Simulation summary

DFT (r2SCAN) run on CsAuSe2 [P4/mbm], at 2 GPa finished: volume = 30 Å3/atom
hybrid DFT (HSE06) run on Mo₂W₃Nb₄ [#164] finished: volume = 16 Å3/atom
hybrid DFT (HSE06) run on Ge3Sn3Si2 [Cm], +0.5% biaxial strain in the (001) plane finished: volume = 26 Å3/atom
OFR2 run on La3Zn4Si2 [P-62m] finished: volume = 22 Å3/atom
HSE12s run on Cu₄Pd₅ [#139], +2% biaxial strain parallel to (100) finished: volume = 14 Å3/atom
r2SCAN+D3(BJ)-ATM run on V₃O [#121] finished: volume = 11 Å3/atom
hybrid DFT (HSE06) run on CdMg₃N₂O [#123] finished: volume = 12 Å3/atom
DFT (r2SCAN) run on Co₂VTa₃ [#42], [001] axis strained uniaxially by +1.5% finished: volume = 15 Å3/atom
rev-vdW-DF2 run on PbS₂ (lead disulfide) [#186] finished: volume = 24 Å3/atom
DFT (r2SCAN) run on WTi₂CN₂ [#107], at 8 gigapascals finished: volume = 10 Å3/atom
r2SCAN+rVV10 run on VMo₃S₈ [#194] finished: volume = 18 Å3/atom
DFT (r2SCAN) run on Fe5Pt4Ni [P4/mmm] finished: volume = 13 Å3/atom
DFT (r2SCAN) run on InKI₃ [#148] finished: volume = 45 Å3/atom
DFT (r2SCAN) run on TiZrMg₂O₆ [#146], +1% biaxial strain parallel to (112̄0) finished: volume = 11 Å3/atom
MS-B86bl run on AgRbCs₂F₆ [#225] finished: volume = 23 Å3/atom
DFT (LDA) run on tetragonal CuSrO₂, -1.2% biaxial strain parallel to (100) finished: volume = 12 Å3/atom
DFT (r2SCAN) run on brookite TiO2 [Pbca], +1.5% biaxial strain in the (001) plane finished: volume = 11 Å3/atom; vs expt.: unstrained TiO2 (Pbca): volume 10.72 Å³/atom (diffraction)
r2SCAN+D3(BJ) run on C₆H₇N₃O₃ [#14], +1.6% biaxial strain parallel to (001) finished: volume = 9 Å3/atom; vs expt.: unstrained C6H7N3O3 (P21/c): volume 9.46 Å³/atom (173 K, diffraction)
DFT-PBEsol run on NiCo₂ [#12] finished: volume = 10 Å3/atom
DFT (r2SCAN) run on NbSc₂NaO₆ [#146] finished: volume = 12 Å3/atom
HSE06+D3 run on NOBrF₄ [#108], at 1 gigapascals finished: volume = 14 Å3/atom
DFT (r2SCAN) run on Ge₂Bi₂S₅ [#8] finished: volume = 25 Å3/atom
DFT-PBEsol run on HgCsNO₃Cl₂ [#194] finished: volume = 22 Å3/atom
r2SCAN-L run on CoMoSi [#62] finished: volume = 12 Å3/atom